DFT results

r2SCAN+rVV10 run on Nb₂WCo₉ (No. 160), neutral Nb vacancy (site 2 of 2), periodic cell with 36 atoms finished: DOS within ~0.4 eV of EF = 0.687 states/eV per atom, spin polarisation near the Fermi level = -52.53 %, net spin magnetic moment per cell = 21.43 μ_B, maximum spin magnetic moment on a single atom = 1.483 μ_B
r2SCAN meta-GGA run on TiGe (001) surface (No. 63), slab thickness = 5.5 Å finished: surface energy per unit area = 1.52 J/m^2
r2SCAN meta-GGA run on Zr₃Ta₅C₈ (No. 12), neutral Ta-on-Zr antisite defect (site 2 of 2), periodic cell with 48 atoms finished: mean radial displacement of the defect's first coordination shell (positive outward) = -0.055 angstrom, largest displacement of a host atom = 0.058 angstrom
HSE06 hybrid DFT run on lanthanum fluoride molybdate (No. 12) finished: computed largest eigenvalue gap in the neighborhood of the Fermi level = 5.258 eV, computed energy gap between occupied and unoccupied states = 5.258 eV
DFT (PBEsol) run on TaNi₆Cu₅ (No. 10), neutral Cu-on-Ni antisite defect (next to 7 Cu, 4 Ni and 1 Ta), periodic cell with 24 atoms finished: DOS within ~0.4 eV of EF = 0.584 states/eV per atom
SevenNet-0 (machine-learned potential) run on LiSr3Be3B3O9F4 (R3m), S substituting for F (3-fold site), 1 in 8 finished: substitution energy E_sub = 5.99 eV
DFT (PBEsol) run on SrBiBS4 (P-1), neutral Sr vacancy, 28-atom cell, from the pure elements finished: formation energy = 5.94 eV
HSE06 hybrid DFT run on InGa₃P₂Sb₂ (No. 5) (remark: doubtful: it includes the strain energy of another functional's geometry) finished: heat of formation = -0.31 eV/atom
DFT-LDA run on CaCu₄In₈ (No. 12), neutral Cu vacancy, periodic cell with 26 atoms finished: DOS within ~0.4 eV of EF = 0.353 states/eV per atom
AM05 run on CaSnO3 (R-3), Lu substituting for Ca, 12.5% Lu finished: computed largest eigenvalue gap in the neighborhood of the Fermi level = 2.942 eV, computed energy gap between occupied and unoccupied states = 0.000 eV [expt.: undoped CaSnO3 (R-3): band gap = 4.4 eV (powder, optical absorption)]
HSE06 hybrid DFT run on KAuTe₂ (100) surface (No. 127), slab thickness = 12.1 Å finished: surface energy per unit area = 0.12 J/m^2
r2SCAN meta-GGA run on BC8 silicon, Bi on a lattice site, dopant: Bi, 6.25% finished: lattice parameter along the a axis = 6.763 angstrom, mean distance between the dopant and its 4 nearest neighbours = 2.709 angstrom, relative variation of the volume per atom = 5.223 %
DFT (PBEsol) run on AgBC4N4 (P-43m), Te substituting for B, 1 in 4 finished: substitution energy E_sub = 5.90 eV
HSEsol run on Sb₂AsTeS (No. 12) finished: computed electronic band gap = 0.39 eV
DFT (PBEsol) run on Ag₂CuSnTe₄ (No. 121) finished: lattice parameter along the a axis = 6.103 angstrom, c-axis length = 12.84 angstrom, density = 6.307 g/cc, mean NN distance = 2.615 angstrom, shortest interatomic distance = 2.537 angstrom
PET-MAD-S 1.6 (machine-learned potential) run on Ag₃Br₂Cl₂ (No. 2), I incorporated on the Br sublattice, substituted fraction x = 1/10 finished: substitution energy E_sub = 0.20 eV
DFT (PBEsol) run on Hf₈C₃As₂N₃ (No. 164), O incorporated on the N sublattice (site 1 of 2), dopant: O, 11.1% finished: DOS within ~0.4 eV of EF = 0.242 states/eV per atom
r2SCAN meta-GGA run on AgAlTe2 (I-42d), Re substituting for Ag, 1 in 8 finished: substitution energy E_sub = 4.61 eV
r2SCAN meta-GGA run on lead(IV) oxide, thin film exposing the (110) face, approximately 9 Å thick finished: valence band maximum below the vacuum level = 7.08 eV
DFT-LDA run on Rh₂CuAl₈ (010) surface (No. 12), slab thickness = 13.6 Å (remark: doubtful: it includes the strain energy of another functional's geometry) finished: surface energy per unit area = 1.29 J/m^2
HISS+SOC run on Co₂NiTe₆ (No. 162) finished: computed electronic band gap = 0.00 eV
DFT (PBEsol) run on CdSnZn2Te4 (I-4), (100) surface, 16.3 Å film finished: valence band maximum below the vacuum level = 5.04 eV
optB88-vdW run on Mn₂Co₃Al (010) surface (No. 65), slab thickness = 11.9 Å finished: DOS within ~0.2 eV of EF = 0.766 states/eV per atom, spin polarisation near the Fermi level = 23.56 %, maximum spin magnetic moment on a single atom = 3.106 μ_B
SevenNet-0 (machine-learned potential) run on aluminium niobate (No. 109) finished: lowest optical phonon frequency at Γ (imaginary shown as negative) = 125.8 1/cm